{"formula": "K3TaSeTe3", "sg": "#160", "case": "under uniaxial strain of +0.8% in the [1-100] direction", "xc": "HSE06", "remark": "without LO-TO splitting", "highest optical phonon frequency at Γ [cm⁻¹]": 285}
{"formula": "S", "sg": "#67", "xc": "rev-vdW-DF2", "remark": "without LO-TO splitting", "highest optical phonon frequency at Γ [cm⁻¹]": 710, "lab value": "S (Fddd): highest zone-centre phonon = 476.8 cm⁻¹ (vibrational spectroscopy below 20 K)"}
{"formula": "SnSi7", "sg": "P-4m2", "case": "+1.2% biaxial strain in the (001) plane", "xc": "r2SCAN", "remark": "without LO-TO splitting", "highest optical phonon frequency at Γ [cm⁻¹]": 485}
{"formula": "BeZn4S3Te2", "sg": "#160", "case": "(10-10)-plane biaxial strain: -2%", "xc": "PBEsol", "remark": "without LO-TO splitting", "highest optical phonon frequency at Γ [cm⁻¹]": 519}
{"formula": "BaZnGa3", "sg": "#107", "xc": "PBEsol", "remark": "without LO-TO splitting", "highest optical phonon frequency at Γ [cm⁻¹]": 184}
{"formula": "Co2GaGe2", "sg": "#164", "xc": "PBEsol", "remark": "without LO-TO splitting", "highest optical phonon frequency at Γ [cm⁻¹]": 307}
{"formula": "ordered CaMg0.5Zn1.5", "sg": "#166", "xc": "PET-MAD-S 1.6 (machine-learned potential)", "remark": "without LO-TO splitting", "highest optical phonon frequency at Γ [cm⁻¹]": 261}
{"formula": "ZnScTlSSe3", "sg": "P1", "xc": "PBEsol", "remark": "without LO-TO splitting", "highest optical phonon frequency at Γ [cm⁻¹]": 339}
{"formula": "BaCaS2", "sg": "R-3m", "case": "+1.6% biaxial strain in the (0001) plane, other dimensions held", "xc": "WC", "remark": "without LO-TO splitting", "highest optical phonon frequency at Γ [cm⁻¹]": 236}
{"formula": "B2 FeSi", "case": "(111)-plane biaxial strain: +1%", "xc": "PET-MAD-S 1.6 (machine-learned potential)", "remark": "without LO-TO splitting", "highest optical phonon frequency at Γ [cm⁻¹]": 357, "lab value": "unstrained FeSi (cubic B20, P213): highest zone-centre phonon = 454 cm⁻¹ (single crystal, 4 K, far-infrared reflectivity)"}
{"formula": "Co2NiAl", "sg": "#123", "case": "under uniaxial strain of -1% in the [110] direction", "xc": "r2SCAN", "remark": "without LO-TO splitting", "highest optical phonon frequency at Γ [cm⁻¹]": 364}
{"formula": "ordered Ta0.5Nb0.5C", "sg": "#160", "xc": "SevenNet-0 (machine-learned potential)", "remark": "without LO-TO splitting", "highest optical phonon frequency at Γ [cm⁻¹]": 649}